[revTPSS] orthorhombic TaNbMo2Al12 [Pmmm], -2.4% [100] uniaxial strain: density of states within about 0.4 eV of the Fermi energy = 0.351 states/eV per atom
[rev-vdW-DF2] Sn3GeO4 [C2/m], at 6 GPa (remark: doubtful): hole effective mass mh* harmonically averaged over directions = 1.459 m0
[PBE] fluorite-type magnesium difluoride (remark: without LO-TO splitting): ω_max(Γ) = 385 1/cm; vs measured: MgF2 (rutile, P42/mnm): highest zone-centre phonon = 511.2 cm⁻¹ (single crystal, 300 K, Raman spectroscopy)
[HSE06@PBE] rhombohedral SnCdTe2 [R3m] (remark: doubtful: the gap is so narrow that the bands may be crossed or inverted): calculated bandgap energy = 0.13 eV
[PBE] rhombohedral CoNiGe4 [R-3m], +0.5% [0001] uniaxial strain: calculated bandgap energy = 0.00 eV
[PBEsol] chalcopyrite silver gallium ditelluride: c33 = 61.98 GPa, c44 = 24.37 GPa, νH = 0.336, longitudinal sound speed in the polycrystalline material = 3.489 km/s, polycrystalline transverse sound velocity = 1.734 km/s, Debye temperature derived from elastic moduli = 186.8 K; vs measured: longitudinal speed of sound = 2.99 km/s, Debye temperature = 212 K (chalcopyrite)
[revTPSS] orthorhombic Ti2Co2GeSi [Pmn2_1] (remark: doubtful: it includes the strain energy of another functional's geometry): formation energy = -0.78 eV per atom
[HSEsol] TiO2 [Fd-3m]: calculated direct band gap = 4.844 eV; vs measured: TiO2 (anatase, I41/amd): smallest direct gap = 3.98 eV (experiment quoted from earlier work)
[PBE] spinel zinc thiochromite, magnetic moments reversed on every other (001) plane: net spin moment = 0.00 μB per atom; vs measured: ZnCr2S4 (Fd-3m): saturation moment per atom = 0.8571 μB (single crystal, in a saturating field, 1.5 K, pulsed-field magnetisation)
[PBE] rhombohedral Al4C3 [R-3m], +1.5% biaxial strain in the (0001) plane: cell volume per atom = 12.0 Å3/atom; vs measured: unstrained Al4C3 (R-3m): volume = 11.42 Å³/atom (diffraction)
[r2SCAN+rVV10] Mo4S7Se [Cm], +0.5% uniaxial strain along [010]: calculated bandgap energy = 0.90 eV
[PBEsol] tetragonal Mg6CdZnO8 [P4/mmm], +1% [001] uniaxial strain: length of lattice vector a = 4.313 Å, length of lattice vector c = 8.666 Å, density ρ = 4.652 g/cm³, mean nearest-neighbour distance = 2.115 Å, shortest O nearest-neighbour distance = 2.035 Å, longest O–X distance (X = first-shell neighbor) = 2.298 Å
[r²SCAN] orthorhombic YScBN3 [Imm2]: calculated direct band gap = 1.071 eV
[PBEsol] Cs2InBiCl6 [P4/mmm], +3% shear strain between [110] and [001] (remark: doubtful): density of states within about 0.2 eV of the Fermi energy = 0.164 states/eV per atom
[PBEsol] monoclinic RuCo [Pm], biaxially strained by +0.75% in the (001) plane: longest Ru–X distance (X = first-shell neighbor) = 2.625 Å, strain perpendicular to the (001) plane = -0.362 %
[non-SCC DFTB+LJ (tight binding)] carbon, nanosheet, -2% in-plane uniaxial strain perpendicular to the shortest lattice vector (remark: doubtful: the k-mesh, or the interpolation on it, may be too coarse; without LO-TO splitting): ω_max(Γ) = 1839 1/cm
[PBEsol] monoclinic HFeO2 [Cm]: net spin moment = 0.00 μB per atom
[SevenNet-l3i5 (machine-learned potential)] tetragonal Cu2Mn2AsP [P4mm] (remark: not the ground state; without LO-TO splitting): ω_max(Γ) = 347 1/cm
[SevenNet-l3i5 (machine-learned potential)] Sc2PbSnO6 [R-3]: c44 = 46.30 GPa, νH = 0.295, longitudinal sound speed in the polycrystalline material = 5.651 km/s, polycrystalline transverse sound velocity = 3.046 km/s, Debye temperature derived from elastic moduli = 414.4 K
[PBE] monoclinic Ti3NiSi4 [Pm], +0.75% [001] uniaxial strain: density of states within about 0.2 eV of the Fermi energy = 0.586 states/eV per atom, energy relative to the unstrained structure = 0.138 meV/atom, uniaxial stress (+ tensile, − compressive) = 0.272 GPa
[HSEsol] Sr3Fe2O5 [Immm]: max. atomic spin moment ms = 3.351 μ_B; vs measured: ordered moment = 2.76 μB (for Fe, at 1.4 K, by neutron diffraction, on a powder)
[PBEsol] WPtSe4, nanosheet: work function = 4.86 eV
[PBE] orthorhombic PbAl2HfO6 [Imm2]: calculated direct band gap = 3.393 eV
[MACE-MPA-0+D3(BJ) (machine-learned potential)] orthorhombic zinc monoantimonide [Pbca], +2% [100] uniaxial strain: lowest optical phonon frequency at Γ (imaginary shown as negative) = 33.63 1/cm
[HSE06] hafnium(IV) sulfide, nanosheet, +1.5% in-plane uniaxial strain perpendicular to the shortest lattice vector: valence band maximum below the vacuum level = 6.89 eV
[PBEsol] rhombohedral IrCo3GeSi3 [R3], P = 1.5 GPa: volumetric strain = -0.617 %
[GW (G0W0@PBE)] LaScO3 [P3m1], on the lattice of LaLuO3: calculated bandgap energy = 5.27 eV; vs measured: unstrained LaScO3 (Pnma): band gap = 6.0 eV (onset of optical conductivity)
[MS2] trigonal MgCdZn8O10 [P3m1], +2% [1-100] uniaxial strain: electron band mass = 0.16 m0
[PBE] hexagonal HfSiC2 [P6_3mc]: electron band mass = 0.33 m0
[PBE] trigonal CoNiTe2 [P-3m1], +2% [0001] uniaxial strain: length of lattice vector a = 3.949 Å, length of lattice vector c = 5.394 Å, density ρ = 8.498 g/cm³, mean nearest-neighbour distance = 2.634 Å, shortest Co nearest-neighbour distance = 2.619 Å, longest Co–X distance (X = first-shell neighbor) = 2.697 Å
[r²SCAN] cubic AuIn3 [Pm-3n]: formation energy = 0.01 eV per atom
[r²SCAN] tetragonal sodium lanthanum titanate [P4/mmm], at the lattice parameters of NaLaZr2O6: calculated direct band gap = 2.247 eV